Calculated properties

## Cd2SSe (Pmmn)
PBEsol results
average volume per atom: 21.0 Å3/atom

## Sr3AsBi (Pmmn)
PBEsol results
average volume per atom: 35.2 Å3/atom

## cubic calcium fluoride(311) slab, 11.4 Å thin film
r²SCAN+D4 results
calculated direct band gap: 6.572 eV
experimental value: bulk CaF2 (Fm-3m): smallest direct gap 12.1 eV (far-UV reflectance)

## PtPd3P (C2/m, no. 12)
r2SCAN results
lattice constant a: 7.825 Å
length of lattice vector b: 7.842 Å
unit-cell parameter c: 5.298 Å
ρ_calc: 11.99 g/cm³
⟨dNN⟩: 2.387 Å
β angle of the conventional unit cell: 111.7 °

## MgHfIr2(110) slab (P4/mmm, no. 123), 11.4 Å thin film
SCAN+rVV10 results
remark: doubtful: it includes the strain energy of another functional's geometry
E_surf: 2.61 J m⁻²

## ZrV4Ru5 (P4/mmm, no. 123)
MACE-MPA-0 (machine-learned potential) results
average volume per atom: 14.6 Å3/atom

## Cu2Ga2S3Te (C2, no. 5), Hg substituting for Ga (Hg_Ga), 1 out of 8
r2SCAN results
calculated maximum bandgap in the neighbourhood of the Fermi energy: 0.906 eV
calculated HOMO-LUMO gap: 0.000 eV

## ZrS2I2, Cl substituting for I in a sheet, 1 in 12
HSE06 results
substitution energy: -0.89 eV

## Ni6Zn2C (Fm-3m)
HISS results
N(E) within ~0.4 eV of EF: 0.145 states/eV per atom

## ZrPt3Se5Te3 (P3m1, no. 156), S substituting for Se (S_Se) (site 5 of 5), 1 out of 15
TM results
remark: doubtful: it includes the strain energy of another functional's geometry
substitution energy: -0.32 eV

## MgV2O6 (magnesium metavanadate) (C2/c, no. 15)
r2SCAN results
minimum interatomic distance: 1.639 Å

## InBiS2, (100) film, about 12 Å thick (on the ordered crystal's own axes), with Te for the outermost S
PBEsol results
N(E) within ~0.2 eV of EF: 0.159 states/eV per atom

## TlCr5Se8 (C2/m, no. 12)
r²SCAN+rVV10 results
maximum atom-resolved spin moment: 3.067 μB

## BaPbRu2O6 (P3m1, no. 156)
r2SCAN results
N(E) within ~0.4 eV of EF: 0.572 states/eV per atom

## CrS2 (chromium disulfide) (R3m, no. 160), Cl substituting for S (Cl_S) (site 1 of 2), 1 out of 32
r²SCAN+D3(BJ) results
remark: doubtful
substitution energy: -1.25 eV

## Ti3Cu2 (I4/mmm)
LDA results
N(E) within ~0.2 eV of EF: 1.091 states/eV per atom